Computed values

Compound, Symmetry, System, Theory, Remark, Result, observed
wurtzite InAs, P63mc, "(10-10) surface, 14.9 Å film", r2SCAN+SOC, doubtful: it includes the strain energy of another functional's geometry, surface energy per unit area 0.5 J/m2, "InAs (F-43m): surface energy 0.43 J/m² (single crystal, (110) face, indentation)"
(110)-oriented Fe3NiB2 surface, Fmm2, 7.2 Å thin film, PBEsol, -, mean density of states in a window of roughly ±0.2 eV centred on EF 0.651 states/eV per atom; spin polarization P close to the Fermi level -32.70 %; highest spin moment of any atom 2.504 μB, -
tetragonal plumbous oxide, -, "sheet, 1 monolayer", rev-vdW-DF2, -, energy of cleavage 0.3 J/m2, -
CoPdSi2, P2_1, -, r2SCAN, -, mean density of states in a window of roughly ±0.2 eV centred on EF 0.415 states/eV per atom, -
AgCuIn4, I422, "Mg substituting for Ag, 1 in 4", PBE, -, mean density of states in a window of roughly ±0.4 eV centred on EF 0.403 states/eV per atom, -
(110)-oriented zinc-blende aluminium arsenide surface, -, 6.1 Å thin film, r2SCAN, -, surface energy per unit area 0.9 J/m2, -
SnPtS2Se2, C2/m, "sheet, 2-layer stack", PBE+D3(BJ), -, energy of cleavage 0.5 J/m2, -
Ti3MoN2, C2, -, PBEsol, -, average volume per atom 12 Å³ per atom, -
zirconium(IV) selenide, -, "phosphorus atom occupying a selenium lattice site in a sheet, 4.17% P substitution", RPBE, -, calculated maximum bandgap in the neighbourhood of the Fermi energy 0.354 eV; calculated energy of the lowest unoccupied state relative to the highest occupied state 0.000 eV, -
(11-20)-oriented In2GaAl2As5 surface, R3m, 4.1 Å thin film, MACE-MPA-0 (machine-learned potential), -, surface energy per unit area 0.5 J/m2, -
(11-20)-oriented rhodium(III) fluoride surface, R-3c, 9.8 Å thin film, PBEsol, -, surface energy per unit area 1.2 J/m2, -
Pt3SSe2Te3, P3m1, "sheet, 1 monolayer", PBE+D3(BJ), doubtful, work function Φ 5.0 eV, -
(0001)-oriented hcp caesium surface, -, 13.2 Å thin film, r2SCAN+D3(BJ), -, mean density of states in a window of roughly ±0.2 eV centred on EF 1.169 states/eV per atom, -
CoRuCu2Al8, I4/mmm, -, PBE, -, calculated E_gap 0.0 eV, -
Zn3SSeTe, P3m1, "neutral Se vacancy, 24-atom cell", PBEsol, -, mean radial displacement of the defect's first coordination shell (positive outward) -0.139 Å; maximum host-atom displacement 0.845 Å, -
boron monoarsenide, P-6m2, "sheet, 1 monolayer", HSE06@PBE, -, calculated smallest direct gap 1.192 eV, "bulk BAs (zinc blende, F-43m): smallest direct gap 4.12 eV (300 K, spectroscopic ellipsometry)"